formula; space group; case; measured; method; remark; result
orthorhombic silver thioarsenate; Pmn2₁; Ge at the Ag position (Ge(Ag)) (site 1 of 2), 1 in 12; -; optB86b-vdW; -; "theoretical largest energy gap near the Fermi level 0.518 eV; theoretical gap between the highest occupied and lowest unoccupied levels 0.000 eV"
(0 0 1) alpha-BaCu₂Se₂ surface; -; 5.3 Å film; bulk BaCu2Se2 (Pnma): band gap 1.63 eV (diffuse reflectance); DFT-HSE06; -; theoretical bandgap energy 1.40 eV
CaPb2O2Cl2; C2/m; sheet, 2 layers; -; vdW-DF2; -; VBM depth below vacuum 5.99 eV
(101̄0) hexagonal Sc₆ZnTe₂ surface; P6̄2m; 20.0 Å film; -; DFT-HSE06; -; electron work function 3.36 eV
tetragonal CrPt₄PdP; P4/mmm; Ir at the Pt position (Ir(Pt)), 1 in 16; -; DFT-r2SCAN; -; ΔE_sub 0.37 eV
monoclinic Sn₃Se₄; C2/m; -; -; DFT-PBEsol; -; min. optical phonon freq. at Γ (imag. as negative) 52.24 cm-1
K2CaCdSb2; P-4m2; Bi substituting for Cd, 1 in 4; -; PET-OMat-S (machine-learned potential); -; ΔE_sub 0.92 eV
tetragonal silver indium sulfide; -; Ge at the In position (Ge(In)), 1 in 8; -; DFT-PBEsol; -; ΔE_sub 1.30 eV
copper germanium telluride; -; (010) film, about 13 Å thick, with Se for the outermost Te; -; vdW-DF-C09; -; electron work function 4.74 eV
trigonal strontium zinc oxide; P3₁21; P at the O position (P(O)), 1 in 18; -; DFT-PBEsol; doubtful: this method may have relaxed the cell to another structure than the given one; largest local magnetic moment (spin contribution) 0.322 Bohr magnetons
delafossite ScCuO2; R-3m; (11-20) surface, 6.4 Å film; -; r2SCAN+D3(BJ)-ATM; -; electron affinity 1.77 eV
tetragonal Ba₃Mg₂Zn; P4/mmm; Cd at the Zn position (Cd(Zn)), 1 in 4; -; SevenNet-l3i5 (machine-learned potential); -; ΔE_sub -0.32 eV
monoclinic SbSe₂; C2/m; sheet, 4 layers; -; DFT (LDA); -; theoretical direct gap E_g,dir 0.902 eV
HfSe2; -; sheet; -; r2SCAN+D3(BJ); -; electron affinity 4.91 eV
monoclinic IrAgAuZn₆; Cm; -; -; SevenNet-l3i5 (machine-learned potential); -; E_form -0.19 eV atom⁻¹
tetragonal Sr₄SnP; P4/mmm; -; -; DFT-r2SCAN; -; "lattice parameter a 5.392 Å; c lattice constant 7.644 Å; density 3.736 g cm⁻³; avg. NN distance r_NN 3.263 Å; shortest interatomic distance d_min 3.242 Å"
rhombohedral Li₄BaAs₂; R3̄m; -; -; SevenNet-l3i5 (machine-learned potential); -; "isotropic shear modulus μ (Hill approximation) 22.33 GPa; aggregate Young's modulus Y (VRH) 52.66 GPa; single-crystal elastic constant C11 64.81 GPa; single-crystal elastic constant C12 12.77 GPa; single-crystal elastic constant C13 7.35 GPa; single-crystal elastic constant C33 61.78 GPa"
Rh2Co3; R-3m; (11-20) surface, 10.3 Å film; -; DFT-r2SCAN; -; electron work function 4.40 eV
(1 1 0) tetragonal Y₃Pt₂Ni surface; P4/mmm; 12.1 Å film; -; DFT-HSE06; -; electron work function 3.20 eV
MoCo3; Pmmn; -; -; r2SCAN+rVV10; -; magnetic moment per atom 0.50 μB per atom
monoclinic Ti₂Mo₃Si₃; C2/c; Mn at the Ti position (Mn(Ti)), 1 in 8; -; DFT-PBEsol; -; ΔE_sub 1.20 eV
monoclinic In₂Ga₂PAs₃; C2; neutral vacancy on the Ga sublattice (V(Ga)), 32-atom cell; -; DFT-HSE06; -; "theoretical largest energy gap near the Fermi level 0.825 eV; theoretical gap between the highest occupied and lowest unoccupied levels 0.000 eV"
(0 0 1) monoclinic TiSnS₄ surface; P2₁/c; 6.1 Å film; -; DFT-PBEsol; doubtful: the cells may differ in a second way, such as a distortion that only some of them made, so their differences needn't come from the stated change; electron affinity 4.45 eV
(101̄0) hexagonal magnesium germanide surface; P6̄2m; 18.5 Å film; -; HSE12; -; density of electronic states g(E) within roughly 0.2 eV on either side of the Fermi level 0.128 states/eV per atom